PBEsol gives NaTh₂N₃ in Immm an electronic part of the relative permittivity (εel) of 7.79, a lowest Γ-point optical vibrational wavenumber of 104 1/cm, a wavenumber of the highest vibrational mode at the Brillouin zone center with TO–LO splitting of 577 1/cm and a mean polar phonon frequency of 173 1/cm. Measurements on Ba3SnO (Pm-3m) find a volume of 32.34 Å³/atom (diffraction). r2SCAN+rVV10 predicts that Ba3SnO in Imma has a mean atomic volume of 32.1 Å3/atom. r2SCAN+rVV10 gives CoSc(BO₃)₂ in R-3 a mean atomic volume of 8.8 Å3/atom. isotropic Eliashberg theory in PBEsol predicts that LuMgIn₂ in Cmcm has an isotropic Migdal–Eliashberg critical temperature of 0.0 K. DD-r2SCANH with spin-orbit coupling gives ZnAlSbTe in Cc a theoretical bandgap of 2.06 eV. PBEsol, at 300 K with vibrations gives LaYRu₄B₄ in F222 a finite-temperature volume V at 300 K (DFT-PBEsol, vibrations included) of 14.53 Å3/atom. r2SCAN gives Pt₂MnAl in Fm-3m a charge-current spin polarization Pj (majority spin positive) of 0.0 %, a lowest plasma frequency ωp along any direction of 5.19 eV, a plasma frequency maximized over polarization directions of 5.19 eV, a ρλ figure of merit of 13.2 10⁻¹⁶ Ω m², a ρ0λ along the optimal transport axis of 13.2 10⁻¹⁶ Ω m² and a resistivity × electron MFP, worst axis of 13.2 10⁻¹⁶ Ω m². r2SCAN+rVV10 predicts that CsInAs in P4/nmm has a mean atomic volume of 34.3 Å3/atom. r2SCAN predicts that YPdGa₂ in Cmcm has a density of 7.58 g/cm3, a formation energy with respect to competing phases of -22 meV per atom, a crystal binding energy relative to isolated atoms of 4.33 eV per atom and a Fermi-level density of states of 0.38 per eV per atom. r2SCAN predicts that CsSbP₂S₆ in P2₁ has a maximum thickness-shear electromechanical coupling coefficient k² of 3.9 %, a max. clamped-film piezoelectric constant e31,f of 0.29 C/m2 and a maximum energy harvesting figure of merit e31,f²/ε of 1.1 GPa. r2SCAN+rVV10 predicts that Ag₂ZrBr₆ in P-31m has a formation energy with respect to competing phases of 19 meV per atom. r2SCAN gives Mg2NbN3 in Cm a mean atomic volume of 10.5 Å3/atom. r2SCAN+rVV10 gives Na₂TlTaSe₄ in I-42m a mean atomic volume of 27.1 Å3/atom. r2SCAN gives ordered Na₀.₅Li₀.₅HgSb in P-4m2 a density of 7.06 g/cm3, a formation energy with respect to competing phases of 50 meV per atom, a crystal binding energy relative to isolated atoms of 1.74 eV per atom and a Fermi-level density of states of 0.02 per eV per atom. In experiments on CoO (Fm-3m), the highest zone-centre phonon is 363.1 cm⁻¹ (distorted rocksalt, antiferromagnetic, single crystal, 8 K, infrared reflectivity). harmonic phonons (r2SCAN+U, with PBEsol+U's Born charges) predicts that rock-salt cobalt(II) oxide in Fm-3m has a r2SCAN+U frequency of the lowest zone-center optical mode (imaginary reported as negative) of 306 1/cm, a max. phonon frequency at q = 0 (r2SCAN+U, without NAC) of 371 1/cm, a minimum phonon frequency over cell-doubling q-points calculated with r2SCAN+U (negative values indicate imaginary modes) of 150 1/cm, a r2SCAN+U most negative phonon frequency (0 if no imaginary modes) of 0 1/cm, an upper limit of the r²SCAN+U phonon spectrum of 552 1/cm and an average phonon frequency (r2SCAN+U) of 296 1/cm. r2SCAN predicts that Rb₂Ti₃O₇ in C2/m (remark: without LO-TO splitting) has an ω_max(Γ) of 899 1/cm. r2SCAN+rVV10 predicts that NaTaSeF₄ in Pm has a density of 4.84 g/cm3 and a crystal binding energy relative to isolated atoms of 5.05 eV per atom. As measured, BaTiO3 (P4mm) has an electronic permittivity of 5.76 (square of refractive index). r2SCAN predicts that rhombohedral BaTiO3 in R3m has an electronic part of the relative permittivity (εel) of 5.25, a lowest Γ-point optical vibrational wavenumber of 170 1/cm, a wavenumber of the highest vibrational mode at the Brillouin zone center with TO–LO splitting of 708 1/cm and a mean polar phonon frequency of 224 1/cm. r2SCAN+rVV10 predicts that barium squarate in C2/m has a total (electronic + ionic) dielectric constant of 7.1. r2SCAN gives KBaNb₂O₆ in P4/mmm a mean atomic volume of 13.3 Å3/atom. HSE06 predicts that LiGaGe in P6₃mc has a theoretical bandgap of 0.06 eV. r2SCAN+rVV10 gives K2PtSn2 in Cmmm a density of 5.64 g/cm3, a formation energy with respect to competing phases of 76 meV per atom, a crystal binding energy relative to isolated atoms of 3.34 eV per atom and a Fermi-level density of states of 0.33 per eV per atom. HSE06 predicts that Rb₃LuP₂ in Ibam has a theoretical Eg (direct) of 1.46 eV. r2SCAN+rVV10 predicts that antimony trifluoride in C2/m has a magnetization M of 0.00 μB/atom. DD-r2SCANH with spin-orbit coupling gives α-lanthanum disulfide a theoretical bandgap of 1.58 eV. r2SCAN gives Ti₂CrFe₄Be in P4/mmm a minimum over directions of the r2SCAN phonon-limited resistivity ρ at 300 K of 27.37 uOhm cm, a resistivity anisotropy ρ_max/ρ_min (r2SCAN) of 1.2, a phonon contribution to the resistivity at 77 K (Ziman formula, r2SCAN meta-GGA) of 2.52 uOhm cm, a r2SCAN relative temperature coefficient of the electron-phonon resistivity, d(ln ρ)/dT, at 300 K of 0.407 % per K, a Drude relaxation time at 300 K (r2SCAN) of 49.9 fs and an unscreened plasma frequency ωp from the r²SCAN functional of 1.84 eV. Experiment gives TeO2 (Pbca) a volume of 15.36 Å³/atom (diffraction). r2SCAN+rVV10 gives beta-tellurium dioxide a mean atomic volume of 15.2 Å3/atom. r2SCAN predicts that CaHfBi in P4/nmm has a mean atomic volume of 27.3 Å3/atom. r2SCAN, of the electrons alone, at long wavelengths predicts that BiThO3(IO3) in Pbca has a refractive index of 2.243 and a refractive index anisotropy (Δn) of 0.068. r2SCAN predicts that brizziite (sodium antimonate) has a magnetization M of 0.00 μB/atom. r2SCAN predicts that NaSiO in P-3m1 has a density of 2.41 g/cm3, a formation energy with respect to competing phases of 203 meV per atom, a crystal binding energy relative to isolated atoms of 4.38 eV per atom and a Fermi-level density of states of 0.07 per eV per atom. PBE against the same structure predicts that NiAs-type titanium monosulfide (compare: structure) has an E_PBE − E_PBE(lower structure in the trial's report) of 49 meV per atom.